First-principles data

With rVV10, we obtain for SnZrSe2Te2 (P2/m, monoclinic) a lowest q = 0 optical phonon frequency ν_opt (minus sign if imaginary) of 23.75 1/cm.
With DFT-LDA, we obtain for ZrTe2 (R-3m, rhombohedral) a mean atomic volume of 29.1 Å³/atom.
Calculations on ordered Zn0.5Hg0.5Se (P-4m2, tetragonal) with TM yield a mean atomic volume of 25.6 Å³/atom.
With HSE06 hybrid DFT, we obtain for Sr4SSe3 (Cmmm) (on the lattice of Ba4SSe3) a calculated band-gap energy of 3.24 eV.
With r²SCAN+rVV10, we obtain for VMo3Se8 (Pmm2, orthorhombic) a bulk modulus of 50 GPa.
With PET-OMat-S (machine-learned potential), we obtain for ZnFe3Ge2 (P6/mmm, hexagonal) (remark: without LO-TO splitting) an ω_max(Γ) of 303 1/cm.
Experiment gives Sn (I41/amd) a volume of 27.05 Å³/atom (diffraction). Calculations on simple cubic Sn with PBEsol+D3(BJ) yield a mean atomic volume of 26.7 Å³/atom.
Calculations on CSe2 (Cmce) (at 4.5 GPa) with r²SCAN+rVV10 yield an a-axis length of 5.805 angstrom, a b-axis length of 5.301 angstrom, a c-axis lattice parameter of 8.528 angstrom, a density ρ of 4.302 g cm⁻³, a mean nearest-neighbor separation of 1.691 angstrom and a shortest C nearest-neighbour distance of 1.691 angstrom.
Calculations on ordered Sn0.2Si0.8C (P3m1, trigonal) with GFN1-xTB (tight binding) yield a calculated band-gap energy of 1.78 eV.
Calculations on ordered Hg0.75Zn0.25Se0.75Te0.25 (Pm, monoclinic) (lattice fixed to that of Cd3ZnSe3Te) with HSE06 hybrid DFT yield a calculated band-gap energy of 0.37 eV.
With SevenNet-l3i5 (machine-learned potential), we obtain for Ga2Sr4C (I41/amd, tetragonal) a lowest q = 0 optical phonon frequency ν_opt (minus sign if imaginary) of 38.08 1/cm.
With r2SCAN meta-GGA, we obtain for AlPdTcTi (F-43m, cubic) a ΔHf of -0.73 eV per atom.
Calculations on Ge2Cu3ZnO6 (P4mm, tetragonal) (lattice fixed to that of Ge2Sn3ZnO6) with DFT-LDA (remark: doubtful) yield a maximum atom-resolved spin moment of 0.155 μ_B.
With r2SCAN meta-GGA, we obtain for Sn2ReMnNd2 (P-4m2, tetragonal) (pressure: 4.5 GPa) (remark: doubtful: the cell isn't fully relaxed) a mean atomic volume of 23.6 Å³/atom.
With r2SCAN meta-GGA, we obtain for GaZn2AlNi3 (C2/m, monoclinic) ((010) biaxial strain, ε = -2.4%) a calculated band-gap energy of 0.00 eV.
Calculations on CuNi4La2Si3 (P-4m2, tetragonal) with WC yield a N(E) within ~0.2 eV of EF of 0.713 states/eV per atom.
With r²SCAN+D3(BJ), we obtain for ordered Zr0.75Ti0.25Se0.5Te1.5 (P2/m, monoclinic) a ΔHf of -1.11 eV per atom.
Calculations on RbAu2As (Cmcm) with r2SCAN meta-GGA yield a calculated min. direct gap of 1.217 eV.
With r2SCAN meta-GGA, we obtain for Ba2La2O5 (P21/c) a strong-absorption edge at α = 10 × 10⁴ cm⁻¹ of 4.834 eV, a R(589 nm) of 13.10 %, a RI at 589 nm of 2.134, a 589 nm extinction coefficient of 0.000, a RI at 193 nm of 2.400 and a 193 nm extinction coefficient of 1.193.
Calculations on H2InCl5 (P1, triclinic) (lattice fixed to that of H2GaCl5) with HSE06+BSE yield a binding energy E_bind of the lowest momentum-direct exciton of 1.778 eV, a lowest dipole-allowed exciton energy of 3.335 eV and a BSE refractive index at 589 nm of 1.804.
With HSE12, we obtain for MoAg2LiO3F3 (R3, rhombohedral) a calculated min. direct gap of 4.457 eV.
With r²SCANh, we obtain for SiSb4Se7 (P-3m1, trigonal) (remark: doubtful) a calculated band-gap energy of 0.44 eV.
With HSE06 hybrid DFT, we obtain for PtNiCoTa (F-43m, cubic) a ΔHf of -0.09 eV per atom.
With PET-OMat-S (machine-learned potential), we obtain for Bi2Ba2O5 (Ima2, orthorhombic) (-4.5% biaxial strain in (001), no Poisson relaxation) a total energy per atom referenced to zero strain of 45.34 meV per atom and an average in-plane stress (tensile positive) of -8.652 GPa.